compound & symmetry & case & method & volume [Å³ per atom] & observed \\
\hline
zinc-blende ZnSe & F$\bar{4}$3m & - & GGA-PBEsol & 22.4 & volume = 22.55 Å³/atom (diffraction) \\
AlB$_2$N$_2$P & I$\bar{4}$m2 & - & PET-MAD-S 1.6 (machine-learned potential) & 9.4 & - \\
cubic Na3SbSe4 & I-43m & +1.5% biaxial strain in the (001) plane & r²SCAN & 26.7 & unstrained Na3SbSe4 (I-43m): volume = 26.38 Å³/atom (diffraction) \\
HfPtSi & F$\bar{4}$3m & (001) plane strained biaxially by -1.2% & AM05+SOC & 18.0 & unstrained HfPtSi (Pnma): volume = 15.91 Å³/atom (diffraction) \\
Sc$_2$AlC$_2$ & I4/mmm & - & GGA-PBE & 13.8 & - \\
zinc-blende GaP & F$\bar{4}$3m & under 1.5 GPa pressure & GGA-PBEsol & 19.8 & GaP (F-43m) at ambient pressure: volume = 20.24 Å³/atom (diffraction) \\
L12 Pt$_3$Sn & Pm$\bar{3}$m & under 4 GPa pressure & GGA-PBE & 16.6 & Pt3Sn (Pm-3m) at ambient pressure: volume = 16.00 Å³/atom (diffraction) \\
AlBAs$_2$ & R3m & (0001) plane strained biaxially by +0.8% & GGA-PBEsol & 18.4 & - \\
zinc-blende BeS & F$\bar{4}$3m & - & r2SCAN+D3(BJ) & 14.3 & - \\
In$_3$STe$_2$ & P$\bar{3}$m1 & - & GGA-PBE & 27.9 & - \\
MgHgS2 & P-4m2 & -3% uniaxial strain along [001] & PET-MAD-S 1.6+D3(BJ) (machine-learned potential) & 23.8 & - \\
ScAlN$_2$ & P4/mmm & -0.5% axial strain in the [110] direction & GGA-PBEsol & 9.9 & - \\
Ag & Fm$\bar{3}$m & under 3 GPa pressure & AM05 & 16.2 & Ag (Fm-3m) at ambient pressure: volume = 17.06 Å³/atom (diffraction) \\
wurtzite InSb & - & initial structure: wurtzite & PET-OMAD-S (machine-learned potential) & 34.6 & InSb (F-43m): volume = 34.12 Å³/atom (diffraction) \\
CsCl-type ScRu & - & (001) plane strained biaxially by +1% & PET-MAD-S 1.6 (machine-learned potential) & 16.5 & unstrained ScRu (Pm-3m): volume = 16.43 Å³/atom (diffraction) \\
GaAl$_2$As$_3$ & I$\bar{4}$m2 & - & PBEsol+D3(BJ) & 22.4 & - \\